First-principles data

compound	symmetry	case	theory	remark	result	expt.
CrB-type NbB	-	-	r²SCAN	-	V/N 11.4 Å³/atom	volume 11.39 Å³/atom (diffraction)
cubic ZnSe(110) surface	-	5.9 Å slab	revPBE	-	CBM depth below vacuum 3.52 eV	electron affinity 4.12 eV ((110) face, photoemission ionisation energy minus band gap)
TlGaSSe	-	sheet	GGA-PBE	doubtful	CBM depth below vacuum 4.85 eV	-
monoclinic ordered Hf0.5Ti0.5O2(100) surface	C2/m	12.1 Å slab	HSE	-	computed direct band gap 4.777 eV	-
trigonal ordered Ta0.25Nb0.75S2	P-3m1	-	rVV10	-	V/N 20.0 Å³/atom	-
monoclinic PbCdBr4	P2/m	neutral lead monovacancy (V_Pb), 24-atom cell, chemical potentials of the pure elements	rev-vdW-DF2	-	energy of formation 4.08 eV	-
rhombohedral FeNi	R-3m	-	GGA-PBE	-	computed band gap Eg 0.00 eV	-
CsCl-type TiRu	-	-	r²SCAN	-	DOS within ~0.4 eV of EF 0.247 states/eV per atom	-
rhombohedral ZnGeS3	R3c	-	PET-MAD-S 1.6+D3(BJ) (machine-learned potential)	-	V/N 18.0 Å³/atom	-
hexagonal RhCo(10-10) surface	P63/mmc	6.9 Å slab	GGA-PBE	-	DOS within ~0.2 eV of EF 1.405 states/eV per atom; spin polarisation in the vicinity of the Fermi level -23.40 %; largest atomic spin magnetic moment 1.921 Bohr magnetons	-
Y2PBr2Cl	P4/mmm	-	GGA-PBE	doubtful: it includes the strain energy of another functional's geometry	mixing energy relative to Y2PCl3 and Y2PBr3 in the P4/mmm structure -16.44 meV per atom	-
monoclinic ordered Zr0.5Ti0.5O2(001) surface	C2/m	12.9 Å slab	GGA-PBEsol	-	IP 8.29 eV	-
low cristobalite (SiO2)	-	-	HSE06@PBE	-	computed maximum gap around the Fermi energy 7.429 eV; computed energy separation between the highest filled and lowest empty states 7.429 eV	SiO2 (amorphous, fused silica): band gap 9.0 eV (298 K)
zinc-blende SiGe	F-43m	-	LDA	-	E_form 0.01 eV per atom	-
trigonal Ge2Sn(10-11) surface	P-3m1	H-capped slab of thickness 10.5 Å	GGA-PBE	-	WF 4.19 eV	-
B-Nb2O5	C2/c	substitutional tungsten on the niobium site (W_Nb), on 1 of 8 sublattice sites	GGA-PBE	doubtful: the moment doesn't fit the electron count, so bands are partly filled on this k-mesh	M_tot per cell 0.593 Bohr magnetons; largest atomic spin magnetic moment 0.214 Bohr magnetons	-